- KNbO2 (P-6m2): G₀W₀@r²SCAN, before the exciton theoretical G0W0 band gap without excitonic effects 1.88 eV
- B3AsP2 (Cmc2_1): the study of doping limits (r²SCAN+rVV10, against HSE06's band edges) EC − EF at the n-type doping limit -0.20 eV, p-type doping limit relative to the valence band maximum -1.21 eV
- ordered Sn0.5Ge0.5O2 (P2_1/c): r²SCAN ρ 6.65 g cm⁻³, E_compound − E_competing phases 35 meV atom⁻¹, energy of cohesion 4.89 eV/atom
- Na8GaAl4HSi6BO26F (P1), (01-1) surface: r²SCAN (remark: may be polar) E_surf 1.1 J/m2
- TaSi4N7 (F-43m), interstitial helium atom: r²SCAN binding energy Eb of one inserted He atom -0.10 eV, volume change on inserting one He atom 0.3 Å^3, change in total magnetic moment of the cell on adding one He atom 0.00 μ_B
- NaCu3Sn2O6 (C2/m): HSE06 theoretical E_gap 1.8 eV [observed: NaCu3Sn2O6 (C2/c): band gap = 2.2 eV (powder, diffuse reflectance at room temperature)]
- BiHfTaO6 (P312), neutral oxygen vacancy, at the O-rich extreme: r²SCAN ΔEf 5.5 eV
- Fe(SO4)F (P4/n), ion: H, by: interstitial, directions: 3: a learned potential (on structures that it relaxed and DFT didn't) 3D migration barrier of interstitial H (machine-learning potential) 0.64 eV